In the lab, GaP (F-43m) shows a volume of 20.24 Å³/atom (diffraction). wurtzite GaP (space group P63mc) was studied in GFN1-xTB (tight binding), where its V/N equals 22.5 Å3/atom.
Fe3Co4In (space group Pmmm) was studied in PBEsol, where its V/N equals 11.9 Å3/atom.
Al6PSb5 (space group #6) was studied in PBEsol, where its V/N equals 27.7 Å3/atom.
Na2LiN3O6 (space group #44) was studied in PBE, where its V/N equals 12.9 Å3/atom.
Within PET-OMat-S (machine-learned potential), Ge2Bi2Te5 (space group #8) is found to have a V/N of 34.2 Å3/atom.
Within SevenNet-l3i5 (machine-learned potential), YAl3F12 (space group #229) is found to have a V/N of 14.3 Å3/atom.
As measured, AlN (P63mc) has a volume of 10.43 Å³/atom (diffraction). Within MACE-MPA-0+D3(BJ) (machine-learned potential), aluminum nitride is found to have a V/N of 10.4 Å3/atom.
Within SevenNet-l3i5+D3(BJ) (machine-learned potential), ScZr2TaO8 (space group I-4) is found to have a V/N of 11.2 Å3/atom.